SevenNet-0 (machine-learned potential) predicts that O3-LiNiO2 has a volume of 9 Å³/atom. PET-OMat-S (machine-learned potential) gives AlN4ScY2 (space group R-3m) a volume of 12 Å³/atom. PET-OMat-S (machine-learned potential) predicts that CoPdRu2Si8 (space group P2/m) has a volume of 15 Å³/atom. PW91 gives N4NbTa2Zr (space group P2/m) a volume of 11 Å³/atom. PET-OMat-S (machine-learned potential) gives N2W (space group P6_3/mmc) (+2.4% uniaxial strain along [0001]) a volume of 10 Å³/atom. When unstrained N2W (R-3m) is measured, the volume is 13.18 Å³/atom (diffraction). PBE+D3(BJ) predicts that S2Se2SnTa (space group C2/m) has a volume of 23 Å³/atom. DFT-PBEsol predicts that BN4ScY2 (space group Cm) has a volume of 15 Å³/atom. DFT (r2SCAN) predicts that Au (space group Im-3m) has a volume of 18 Å³/atom. In experiments on Au (Fm-3m), the volume is 16.96 Å³/atom (diffraction). DFT-PBEsol predicts that IrPtSi2 (space group Pm) has a volume of 15 Å³/atom. WC predicts that AgAlO3 (space group Pm-3m) has a volume of 12 Å³/atom. PET-OMAD-S+D3(BJ) (machine-learned potential) predicts that ordered In0.5Ga1.5O3 (space group R3) (+3% biaxial strain in the (0001) plane) has a volume of 11 Å³/atom. DFT-PBEsol gives BiGe2SbTe5 (space group Cm) (+1.6% biaxial strain in the (001) plane) a volume of 31 Å³/atom. DFT-PBE gives C5Hf2Ta3 (space group C2/m) (-3% uniaxial strain along [010]) a volume of 11 Å³/atom. DFT-PBEsol gives ordered Zr0.5Ti0.5As (space group P3m1) (P3m1 order with 23% unlike pairs) a volume of 18 Å³/atom. PBEsol+D3(BJ) predicts that AsGa3Sb2 (space group I-4m2) has a volume of 26 Å³/atom. DFT (LDA) predicts that F4Pb (space group I4/mmm) has a volume of 13 Å³/atom. In experiments on it, the volume is 14.48 Å³/atom (diffraction). DFT-PBE predicts that fluorite-type Cl2Sr (space group Fm-3m) has a volume of 29 Å³/atom. In the lab, it shows a volume of 28.30 Å³/atom (diffraction). SevenNet-0 (machine-learned potential) predicts that La2LuO6Sc (space group P3m1) has a volume of 14 Å³/atom. WC predicts that ordered In0.5Ga0.5Te (space group I222) (+2% biaxial strain in the (100) plane) has a volume of 30 Å³/atom. DFT-PBEsol gives As2Ga4InSb3 (space group I-4m2) (+0.8% biaxial strain in the (001) plane) a volume of 28 Å³/atom. MACE-MPA-0 (machine-learned potential) predicts that OSn2 (space group I4_1/amd) has a volume of 20 Å³/atom. PET-MAD-S 1.6 (machine-learned potential) predicts that Pb2ZrTiO6 (space group I4mm) (-0.8% biaxial strain in the (001) plane) has a volume of 14 Å³/atom. PBE+D3(BJ) predicts that InSbSe2Te (space group R3m) has a volume of 28 Å³/atom. DFT (r2SCAN) predicts that Al3As2Sb (space group I-4m2) (+1% biaxial strain in the (001) plane) has a volume of 25 Å³/atom. DFT-PBE gives cubic double perovskite CrO6ReSr2 (+1.5% biaxial strain in the (111) plane) (remark: doubtful) a volume of 12 Å³/atom. DFT (r2SCAN) predicts that high quartz (O2Si) has a volume of 14 Å³/atom. Experimentally, O2Si (P6422) has a volume of 13.23 Å³/atom (diffraction). DFT-PBEsol predicts that Cd3PSb (space group Pmm2) has a volume of 26 Å³/atom. DFT (r2SCAN) predicts that B1 CrN (remark: not the ground state; doubtful) has a volume of 9 Å³/atom. When it is measured, the volume is 8.92 Å³/atom (diffraction). DFT-PBE predicts that ordered Cd0.25Zn0.75S (space group Cm) (at 12 GPa) has a volume of 19 Å³/atom. SevenNet-0 (machine-learned potential) gives MoN2Ru (space group R-3m) a volume of 10 Å³/atom. DFT-PBEsol predicts that Al8Mn4Sc (space group I4/mmm) (+1.5% uniaxial strain along [100]) has a volume of 14 Å³/atom. In experiments on unstrained Al8Mn4Sc (I4/mmm), the volume is 14.99 Å³/atom (diffraction). DFT (LDA) gives ordered Sn0.125Si0.375Ge0.5 (space group Cm) (+1.6% biaxial strain in the (001) plane) a volume of 23 Å³/atom.